## SnTaSe2 [P6_3/mmc]
HSE06 results
incompressibility: 68 GPa

## Cu3FeZr4 [P4/mmm]
SevenNet-0 (machine-learned potential) results
remark: doubtful: it relaxed to a cell whose proportions differ from the given one's by over 8%
incompressibility: 125 GPa

## Cd3V [Pm-3m], same cell size and shape as NbCd3
r2SCAN results
incompressibility: 76 GPa

## MoHf4 [R-3m]
PET-OMat-S (machine-learned potential) results
incompressibility: 113 GPa

## Cu2CdSiSe3Te [Cm], at 0.5 GPa
SevenNet-l3i5 (machine-learned potential) results
incompressibility: 58 GPa

## Pd3NiGe4 [Pm]
MACE-MPA-0 (machine-learned potential) results
incompressibility: 115 GPa

## MnCrW2 [Fm-3m]
MACE-MPA-0 (machine-learned potential) results
incompressibility: 316 GPa

## HfRh4Ag2Si [P4/mmm], on the lattice of HfRh4Zn2Si
r2SCAN results
incompressibility: 286 GPa

## Ga5NAs4 [Imm2]
PET-OMat-S (machine-learned potential) results
incompressibility: 68 GPa

## CdO [Fm-3m]
PBEsol results
incompressibility: 146 GPa
observed: bulk modulus 147 GPa (powder, high-pressure X-ray diffraction)

## Sn2NiPd9 [P4/mmm]
PET-OMat-S (machine-learned potential) results
incompressibility: 151 GPa

## TiMgBr6 [R-3]
WC results
incompressibility: 30 GPa

## AuS2Br [C222_1]
PET-OMat-S+D3(BJ) (machine-learned potential) results
incompressibility: 18 GPa

## Fe4ReV [F-43m]
PET-OMat-S (machine-learned potential) results
incompressibility: 199 GPa

## Ni3PtV2 [P4/mmm]
PET-OMat-S (machine-learned potential) results
incompressibility: 201 GPa

## Li5HF4 [R-3m]
LDA results
incompressibility: 73 GPa

## CoIr2W [Ama2]
r2SCAN results
incompressibility: 325 GPa

## Cu2CeP2 [I4/mmm]
PET-OMat-S (machine-learned potential) results
incompressibility: 100 GPa

## CdGaCsCl6 [P312]
PET-OMAD-S (machine-learned potential) results
incompressibility: 18 GPa

## Pt5La2Si2 [P4/mmm]
r2SCAN results
incompressibility: 139 GPa

## Cs2SeS2 [Cmc2_1]
SevenNet-0 (machine-learned potential) results
incompressibility: 9 GPa

## SnPbCu2La2 [P-6m2]
PET-OMAD-S (machine-learned potential) results
incompressibility: 66 GPa

## SnAlNi [F-43m], same cell size and shape as NiAlGe
r2SCAN results
incompressibility: 233 GPa

## ZnBe3Te3S [Ima2]
PET-OMAD-S+D3(BJ) (machine-learned potential) results
incompressibility: 67 GPa